Simulation summary

Ga2Al2As3Bi in Fmm2 by PET-MAD-S 1.6 (machine-learned potential) => frequency of the lowest Γ-point optical mode (negative values denote imaginary frequencies) 68.64 cm^-1, orientation-averaged phonon thermal conductivity at 300 K 16.64 W m⁻¹ K⁻¹, mean phonon thermal conductivity κph at 300 K, excluding phonon-isotope scattering 16.80 W m⁻¹ K⁻¹
ZnHfSiO5 in C2/c, no. 15 by LDA => mean atomic volume 12.5 Å3/atom
ordered BaS0.25Se0.75 in R-3m, no. 166 by SevenNet-l3i5 (machine-learned potential) => mean atomic volume 36.5 Å3/atom
VTi3C2Si2 in Pmm2, no. 25 by HISS => mean atomic volume 12.9 Å3/atom
CaTaIr in P4/nmm by PET-OMat-S (machine-learned potential) => bulk elastic modulus 82 GPa
CdAs2 in I4_122, no. 98 by PBEsol => mean atomic volume 24.7 Å3/atom
CuAgB2S4 in I-4 by PET-MAD-S 1.6+D3(BJ) (machine-learned potential) => mean atomic volume 14.9 Å3/atom
CH5NO2 in Pc, no. 7 by BEEF-vdW (remark: without LO-TO splitting) => highest phonon wavenumber at q = 0 (without LO–TO splitting) 3213 cm^-1
SrCo2In2 in I4/mmm, no. 139 by SevenNet-0 (machine-learned potential) (remark: without LO-TO splitting) => highest phonon wavenumber at q = 0 (without LO–TO splitting) 200 cm^-1
chalcopyrite AgAlSe2 in I-42d, no. 122 by PET-OMat-S (machine-learned potential) => mean atomic volume 25.3 Å3/atom [experiment: volume = 23.83 Å³/atom (diffraction)]
HgZnSi2Bi4 in I-4 by r2SCAN => formation energy 0.24 eV per atom
Gd2Si2O7 in C2/m by rigid-ion Morse (force field) => frequency of the lowest Γ-point optical mode (negative values denote imaginary frequencies) 92.55 cm^-1
LuMnNO in P4/mmm, no. 123 by HSE06 (remark: not the ground state) => frequency of the lowest Γ-point optical mode (negative values denote imaginary frequencies) 98.96 cm^-1
SrO3 in Aea2, no. 41 by WC (remark: without LO-TO splitting) => highest phonon wavenumber at q = 0 (without LO–TO splitting) 890 cm^-1
Cu2SnBr6 in R-3, no. 148, pressure: 8 GPa by PBEsol+D3(BJ) => mean atomic volume 20.2 Å3/atom
YScSb in P4/nmm, no. 129 by MACE-MPA-0 (machine-learned potential) (remark: without LO-TO splitting) => highest phonon wavenumber at q = 0 (without LO–TO splitting) 218 cm^-1
Sb3GaS4Te2 in Cm, no. 8 by PBEsol (remark: without LO-TO splitting) => highest phonon wavenumber at q = 0 (without LO–TO splitting) 352 cm^-1
Ca2PdAuP2 in Amm2, no. 38 by r2SCAN (remark: doubtful) => near-Fermi-level density of states (DOS, window half-width ≈ 0.4 eV) 0.243 states/eV per atom
TiV2Ga4 in I4/mmm, no. 139 by SG4 => near-Fermi-level density of states (DOS, window half-width ≈ 0.2 eV) 0.395 states/eV per atom
Ti2Co2Ag in Immm, no. 71 by r2SCAN+rVV10 => net spin moment 0.13 Bohr magnetons per atom
LiHfSe2 in P-3m1, no. 164 by SCAN+rVV10 => near-Fermi-level density of states (DOS, window half-width ≈ 0.4 eV) 0.350 states/eV per atom
SrAlSiN3 in P21 by TPSS (remark: doubtful: it includes the strain energy of another functional's geometry) => formation energy -1.33 eV per atom
SrCaLi2Sn2 in P-3m1, no. 164 by PBEsol (remark: without LO-TO splitting) => highest phonon wavenumber at q = 0 (without LO–TO splitting) 349 cm^-1
La2RhAu in R3m, no. 160 by WC => near-Fermi-level density of states (DOS, window half-width ≈ 0.2 eV) 0.563 states/eV per atom, mean Fermi velocity ⟨vF⟩ 3.303 10⁵ m/s